Simulation summary

B2 CoFe [Pm-3m] by BEEF-vdW → volume per atom 11.6 Å³/atom [expt.: volume = 11.66 Å³/atom (diffraction)]
monoclinic SbTeSe4 [#12] by r2SCAN+D3(BJ) → volume per atom 27.0 Å³/atom
tetragonal BeCd4Te5 [#82] by DFT-LDA → volume per atom 29.9 Å³/atom
rhombohedral HfNb2WC3 [#160], at p = 1.5 GPa by PET-OMat-S (machine-learned potential) → volume per atom 12.6 Å³/atom
tetragonal Au2ZnGa3 [#115] by PET-OMAD-S (machine-learned potential) → volume per atom 18.4 Å³/atom
monoclinic Ti3SnO8 [#3], ε_[100] = +0.75%, uniaxial by DFT (PBEsol) → volume per atom 10.6 Å³/atom
RbYbSe2 [R-3m], -1% biaxial strain in the (0001) plane by hybrid DFT (HSE06) (remark: doubtful: two programs disagree under PBEsol) → volume per atom 29.2 Å³/atom
tetragonal V3WFe2 [#123] by DFT (PBEsol) → volume per atom 12.6 Å³/atom
orthorhombic VCu2 [#71] by BEEF-vdW → volume per atom 12.6 Å³/atom
monoclinic LiMgSc8Au2Zn4 [#10] by PET-OMat-S (machine-learned potential) → volume per atom 19.8 Å³/atom
Cu4Zn2SiGeO4Te4 [Amm2] by DFT (PBEsol) → volume per atom 17.5 Å³/atom
cubic TaCo4Au [#216] by MACE-MPA-0 (machine-learned potential) → volume per atom 12.7 Å³/atom
rhombohedral Ni3Tl2Se2 [#166] by DFT (r2SCAN) → volume per atom 18.4 Å³/atom
trigonal Nb3Si5C8 [#156], at p = 9 GPa by DFT (r2SCAN) → volume per atom 11.4 Å³/atom
hexagonal Ti4AlPbC2 [#187] by DFT-LDA → volume per atom 13.9 Å³/atom
tetragonal Gd3S2F4 [#139], ε_[001] = -1.5%, uniaxial by DFT (PBEsol) → volume per atom 16.0 Å³/atom
Nb3Mo3PbGe [R3], +1% uniaxial strain along [0001] by PET-OMat-S (machine-learned potential) → volume per atom 17.4 Å³/atom
monoclinic C2H9N4O4As [#9] by r2SCAN+D3(BJ) → volume per atom 9.1 Å³/atom
monoclinic SrNiCuAu [#6], +1% equibiaxial strain in (100) by PET-OMat-S (machine-learned potential) → volume per atom 21.5 Å³/atom
cubic Li3GaN2 [#206], -2% equibiaxial strain in (110) by DFT (PBEsol) → volume per atom 8.8 Å³/atom [expt.: unstrained Li3GaN2 (Ia-3): volume = 9.20 Å³/atom (diffraction)]
cubic Cs2LiInCl6 [#225] by r2SCANh → volume per atom 27.4 Å³/atom [expt.: Cs2LiInCl6 (R-3m): volume = 28.02 Å³/atom (diffraction)]
monoclinic Ti3Nb2C4 [#12], -1.2% equibiaxial strain in (010) by PET-OMat-S (machine-learned potential) → volume per atom 11.5 Å³/atom
CdSiP2 chalcopyrite, +0.75% equibiaxial strain in (001) by DFT (r2SCAN) → volume per atom 21.4 Å³/atom
triclinic BeZnSi2As4 [#1] by DFT (r2SCAN) → volume per atom 20.2 Å³/atom
orthorhombic Ti3V3MoCo [#42] by r2SCAN+rVV10 → volume per atom 14.2 Å³/atom
LuBiO4 [P21/c], +0.5% uniaxial strain along [001] by DFT (r2SCAN) → volume per atom 13.1 Å³/atom
Ca2PbCl6 [P-31m] by PET-OMat-S+D3(BJ) (machine-learned potential) → volume per atom 28.7 Å³/atom
PtCu3 [Pmm2] by DFT (r2SCAN) → volume per atom 12.7 Å³/atom
orthorhombic YAuOS [#67] by DFT (PBEsol) → volume per atom 17.1 Å³/atom
triclinic C4H20B4Cl2N2O6 [#2], ε_[010] = +0.8%, uniaxial by HSE06+D3 → volume per atom 9.5 Å³/atom
monoclinic ordered Hf0.8Ti0.2S0.2Se1.8 [#8] by HSE06+D3 → volume per atom 24.6 Å³/atom
monoclinic Y4Sb3Bi [#13] by PET-OMat-S (machine-learned potential) → volume per atom 30.4 Å³/atom